Calculated properties

## Nb2MoRu4Ir (space group P4/mmm)
DFT-PBEsol results
remark: without LO-TO splitting
top optical phonon: 252 cm⁻¹

## RbYIn2F6 (space group R3, rhombohedral)
PET-OMat-S (machine-learned potential) results
lowest optical phonon at the zone centre (negative if imaginary): 37.22 cm⁻¹

## AgHg2GaTe4 (space group I-42m, tetragonal), biaxially strained by +1.2% in the (001) plane
BEEF-vdW results
energy relative to the unstrained cell: 0.960 meV/atom
mean in-plane stress, positive in tension: 0.374 GPa

## rocksalt lead selenide
DFT-HSE06 results
calculated band gap: 0.91 eV
measured: band gap 0.27 eV (cubic, 300 K)

## NbRuSi (space group P-6m2, hexagonal)
DFT-r2SCAN results
density of states within about 0.2 eV of the Fermi level: 0.493 states/eV per atom
mean Fermi velocity: 5.647 10⁵ m/s

## ScZnAlO4 (space group R3m), -3.6% uniaxial strain along [0001], other dimensions held
rigid-ion Morse (force field) results
energy relative to the unstrained cell: 13.54 meV/atom
uniaxial stress, positive in tension: -11.65 GPa

## Ag4CdN2 (space group R-3m, rhombohedral)
DFT-r2SCAN results
energy of formation: 0.88 eV per atom

## Sc2InGa3N6 (space group P-3m1, trigonal)
PET-OMAD-S+D3(BJ) (machine-learned potential) results
energy of formation: -0.85 eV per atom

## HgI (mercurous iodide) (space group I4/mmm, tetragonal)
HSE06+D3(BJ) results
calculated smallest direct gap: 2.513 eV

## Sr2InTaO6 (space group C2/m)
DFT-r2SCAN results
volume: 13.5 Å³ per atom
measured: volume 13.61 Å³/atom (diffraction)

## Sc2HfSnC (space group P4/mmm, tetragonal)
DFT-PBEsol results
lowest optical phonon at the zone centre (negative if imaginary): 123.1 cm⁻¹
resistivity from phonons at 300 K (in the basal plane): 30.08 μΩ cm
resistivity from phonons at 300 K (along c): 29.59 μΩ cm
electron-phonon coupling constant λ: 0.310
electrons' mean free path at 300 K: 5.467 nm

## Y3RuNi2 (space group P4/mmm)
DFT-r2SCAN results
density of states within about 0.2 eV of the Fermi level: 0.538 states/eV per atom
Drude plasma energy (mean over directions): 4.495 eV
Drude plasma energy (in the basal plane): 3.973 eV
Drude plasma energy (along c): 5.390 eV
resistivity times mean free path, ρλ (mean over directions): 13.65 10⁻¹⁶ Ω m²
resistivity times mean free path, ρλ (in the basal plane): 16.88 10⁻¹⁶ Ω m²

## ScLiS2 (space group R3m, rhombohedral)
EV93 results
mean electronic relative permittivity: 5.462
long-wavelength refractive index (mean over directions): 2.337
birefringence (extraordinary less ordinary index): -0.457

## Mo5WH6 (space group P-62m, hexagonal)
MACE-MPA-0 (machine-learned potential) results
transverse speed of sound in a polycrystal: 3.333 km/s
elastic Debye temperature: 540.3 K

## Ca2MgCd3Sb4 (space group Cm, monoclinic)
DFT-PBEsol results
density: 5.535 g/cm³
mean distance to the nearest neighbour: 2.923 Å
lattice constant a: 16.98 Å
lattice constant b: 4.642 Å
lattice constant c: 8.015 Å
β of the conventional cell: 118.1 °

## Co2B (dicobalt boride) (space group I4/mcm, tetragonal), pressure: 8 GPa
DFT (LDA) results
density of states within about 0.2 eV of the Fermi level: 1.085 states/eV per atom
spin polarisation near the Fermi level: -44.46 %
largest spin moment on one atom: 0.680 μB
measured: Co2B (I4/mcm) at ambient pressure: ordered moment 0.764 μB (for Co, saturation magnetization)